DFT results

| formula | space group | system | theory | remark | net moment [μB per atom] | expt. |
|---|---|---|---|---|---|---|
| Sc3Rh3FeCo2Cd3 | Imm2 | - | DFT-r2SCAN | doubtful: it relaxed to a cell whose proportions differ from the given one's by over 8% | 0.36 | - |
| Heusler MnIr₂Al | - | - | vdW-DF2 | - | 1.00 | - |
| rhombohedral CrSbF₆ | R-3 | +1.5% shear strain between [1-100] and [0001] | DD-r2SCANH | - | 0.38 | - |
| rhombohedral NiPtBr₆ | R-3 | - | BLYP | not the ground state | 0.24 | - |
| Mn7Al2 | P-3m1 | - | PBEsol+SOC | doubtful | 0.26 | - |
| tetragonal Mn₂FeZn | P4/mmm | - | PBEsol+SOC | - | 1.53 | - |
| monoclinic CoC₂N₂S₂ | C2/m | - | DFT (LDA) | - | 0.16 | - |
| tetragonal Ag₂CdVTe₄ | I-42m | -1.5% uniaxial strain along [001], other dimensions held | HISS | doubtful: it relaxed to a cell whose proportions differ from the given one's by over 8% | 0.13 | - |
| orthorhombic CoPdAgIn | Pmmm | - | DFT-r2SCAN | - | 0.44 | - |
| hexagonal TiAl₅ | P6₃22 | - | DFT-r2SCAN | - | 0.24 | - |
| tetragonal CdCo₃O₄ | P-4m2 | - | DFT-PBEsol | not the ground state | 1.00 | - |
| cubic YCo₄Ga | F-43m | -3% uniaxial strain along [001] | rMS-RPBEl | - | 0.87 | unstrained YCo4Ga (alloy, P6/mmm): saturation moment per atom = 0.7167 μB (4 K, magnetisation to 9 T) |